At the GGA-PBEsol level, Ba2ClF2I (space group P4mm) (-0.5% uniaxial strain along [110]) shows a volume of 26.1 Å³ per atom.

According to r²SCAN, AgLiMg2 (space group Fm-3m) (+0.75% uniaxial strain along [111]) has a volume of 18.3 Å³ per atom.

According to MS2, Mo3Si (space group Fm-3m) has a volume of 14.6 Å³ per atom. As measured, Mo3Si (Pm-3n) has a volume of 14.61 Å³/atom (diffraction).

At the PET-MAD-S 1.6 (machine-learned potential) level, Pb2Se2SnTe (space group I4mm) shows a volume of 31.4 Å³ per atom.

At the r2SCAN+D3(BJ) level, La2GeI2 (space group R-3m) shows a volume of 37.6 Å³ per atom. In the lab, La2GeI2 (R-3m) shows a volume of 37.51 Å³/atom (diffraction).

According to MACE-MPA-0 (machine-learned potential), Ge3O8Zr (space group P2/m) has a volume of 10.6 Å³ per atom.

At the PET-OMat-S (machine-learned potential) level, Cu2ZnSiS4 (space group Pmn21) (-2.4% biaxial strain in the (001) plane) shows a volume of 17.7 Å³ per atom. When unstrained Cu2ZnSiS4 (Pmn21) is measured, the volume is 18.26 Å³/atom (296 K, diffraction).

According to GGA-PBEsol, Ag2GaAlS4 (space group I-4) (+0.8% biaxial strain in the (001) plane) has a volume of 20.9 Å³ per atom.

At the SevenNet-l3i5 (machine-learned potential) level, PbSe3Te2Zn4 (space group R3m) shows a volume of 28.5 Å³ per atom.

At the PET-OMAD-S+D3(BJ) (machine-learned potential) level, vacancy-ordered double perovskite Cl6Cs2Sn (+2% biaxial strain in the (001) plane) shows a volume of 28.8 Å³ per atom. In the lab, unstrained Cl6Cs2Sn (Fm-3m) shows a volume of 30.78 Å³/atom (diffraction).

According to SevenNet-0 (machine-learned potential), Li2O (space group Fm-3m) (at 1.5 GPa) has a volume of 8.3 Å³ per atom. In the lab, Li2O (Fm-3m) at ambient pressure shows a volume of 8.22 Å³/atom (diffraction).

At the PET-OMat-S+D3(BJ) (machine-learned potential) level, Cs4CdNi3F12 (space group R-3m) (+1.2% biaxial strain in the (0001) plane) shows a volume of 17.3 Å³ per atom. Measurements on unstrained Cs4CdNi3F12 (R-3m) find a volume of 16.70 Å³/atom (diffraction).

According to PET-OMAD-S+D3(BJ) (machine-learned potential), Ga4SeS3 (space group P3m1) has a volume of 20.9 Å³ per atom.

At the EAM (force field) level, Co2Fe2Ni3Pt (space group Pmm2) (-2.4% uniaxial strain along [100]) shows a volume of 11.4 Å³ per atom.

According to GGA-PBE, CsCl-type RuTi (at 2 GPa) has a volume of 14.5 Å³ per atom. In experiments on RuTi (Pm-3m) at ambient pressure, the volume is 14.47 Å³/atom (diffraction).

According to MACE-MPA-0 (machine-learned potential), FeN2V (space group P-4m2) has a volume of 9.8 Å³ per atom.

At the GGA-PBEsol level, AsGaInP (space group Pm) (+1.2% biaxial strain in the (100) plane) shows a volume of 24.2 Å³ per atom.

According to MACE-MPA-0 (machine-learned potential), ordered Sn0.5Ge0.25Si0.25 (space group P3m1) (at 4.5 GPa) has a volume of 26.4 Å³ per atom.

At the LDA level, InLa2O6Ru (space group Fm-3m) shows a volume of 12.7 Å³ per atom.

According to MEAM (force field), wurtzite AlN (-2% biaxial strain in the (0001) plane) has a volume of 10.2 Å³ per atom. As measured, unstrained AlN (P63mc) has a volume of 10.43 Å³/atom (diffraction).

At the MACE-MPA-0 (machine-learned potential) level, AgNbO3 (space group P4/mbm) shows a volume of 12.7 Å³ per atom. Measurements on AgNbO3 (Pbcm) find a volume of 12.15 Å³/atom (292 K, diffraction).

At the rSCAN level, CNNbW (space group P3m1) shows a volume of 10.8 Å³ per atom.

According to GGA-PBEsol, La2O7Zr2 (space group Cmc2_1) has a volume of 14.6 Å³ per atom. As measured, La2O7Zr2 (Fd-3m) has a volume of 14.35 Å³/atom (diffraction).

At the r²SCAN level, Cd2HgSTe2 (space group Imm2) (-1.6% uniaxial strain along [001]) shows a volume of 31.8 Å³ per atom.

According to GGA-PBE, MnCoAl2 (space group P4/mmm) has a volume of 12.4 Å³ per atom.

At the LAK level, Ca2O6SiTi (space group P4/mmm) (+0.5% uniaxial strain along [110]) shows a volume of 10.5 Å³ per atom. Measurements on unstrained Ca2O6SiTi (Fm-3m) find a volume of 10.17 Å³/atom (diffraction).

According to Stillinger-Weber (force field), Hg2SSe (space group P3m1) (-2% biaxial strain in the (0001) plane) has a volume of 26.0 Å³ per atom.

At the GGA-PBE level, LaNbO6Pb2 (space group Amm2) (-1.5% biaxial strain in the (001) plane) shows a volume of 18.5 Å³ per atom.

At the PET-OMAD-S (machine-learned potential) level, Ti4Mo4C5 (space group Cm) (+1% biaxial strain in the (010) plane) shows a volume of 11.9 Å³ per atom.

At the PET-MAD-S 1.6+D3(BJ) (machine-learned potential) level, O5TaV (space group I4mm) shows a volume of 16.8 Å³ per atom. In experiments on O5TaV (Pnma), the volume is 16.19 Å³/atom (diffraction).

According to GGA-PBE, LaO6Pb2Ta (space group R-3) has a volume of 15.9 Å³ per atom.

According to GFN1-xTB (tight binding), ordered InP0.25As0.75 (space group Fmm2) has a volume of 27.7 Å³ per atom.